BeRbSb (P-6m2)
functional: DFT-PBEsol
θD from elastic constants: 253.5 K

Al3N2P (Imm2), biaxially strained by -0.8% in the (001) plane
functional: DFT-PBEsol
strain-induced change in total energy: 0.992 meV/atom
⟨σ∥⟩ (tension positive): -1.462 GPa

YSc2S3 (P-3m1)
functional: TM
ΔEf: -2.1 eV/atom

2H-Se2V (P63/mmc)
functional: rVV10
cell volume per atom: 21 Å^3/atom

Al4As4InP (R3m)
functional: PET-MAD-S 1.6+D3(BJ) (machine-learned potential)
lowest optical phonon frequency at Γ (imaginary shown as negative): 42.07 cm^-1
average κL at 300 K: 25.02 W m-1 K-1
300 K lattice thermal conductivity (LTC) transverse to the c axis: 31.74 W m-1 K-1
phonon thermal conductivity along the c-axis at 300 K: 11.59 W m-1 K-1
isotropic average of the lattice thermal conductivity tensor at 300 K in the absence of isotopic disorder: 25.04 W m-1 K-1

CuAu-ordered CuInS2 (P-4m2), -1% biaxial strain in the (001) plane
functional: DFT-HSE06
cell volume per atom: 21 Å^3/atom
observed: unstrained CuInS2 (I-42d): volume = 21.20 Å³/atom (diffraction)

AgNPtSr2 (P4/mmm)
functional: DFT-r2SCAN
remark: doubtful
intraband plasma frequency ωp (isotropic average): 3.862 eV
intraband plasma frequency ωp (E ∥ c): 4.941 eV

alpha-Hf, biaxially strained by -1% in the (10-10) plane
functional: DFT-r2SCAN
DOS near EF (about ±0.2 eV): 0.663 states/eV per atom
average band velocity magnitude at EF: 4.656 10⁵ m/s
intraband plasma frequency ωp (isotropic average): 4.349 eV
ρ0λ averaged over transport directions: 13.83 10⁻¹⁶ Ω m²
strain-induced change in total energy: 2.813 meV/atom
⟨σ∥⟩ (tension positive): -2.229 GPa

AlPt5 (P4/mmm)
functional: DFT-PBEsol
DOS near EF (about ±0.2 eV): 1.129 states/eV per atom
arithmetic mean of the Voigt and Reuss shear moduli: 71.24 GPa
E_Hill: 195.7 GPa
elastic stiffness c11: 395.3 GPa
elastic stiffness c12: 153.8 GPa
elastic stiffness c13: 224.0 GPa

Sr2Sc2O5 (C2/m)
functional: revM06
calculated smallest valence-to-conduction band gap at the same k-point: 6.829 eV

Hf2Sn (I4/mcm), using the Hf2Ge cell parameters
functional: OFR2
calculated band gap: 0.0 eV

Al3BN2P2 (Cm)
functional: SG4
remark: doubtful: the gap is so narrow that the bands may be inverted
me*: 0.36 m0